DFT results

tetragonal NbYO4 (I41/a)
functional: PBEsol
volume: 12.0 Å³ per atom
experimental value: NbYO4 (C2/c): volume 12.22 Å³/atom (diffraction)

NiAs-type AlP (P63/mmc), -2.25% biaxial strain in the (11-20) plane
functional: GFN1-xTB (tight binding)
volume: 17.2 Å³ per atom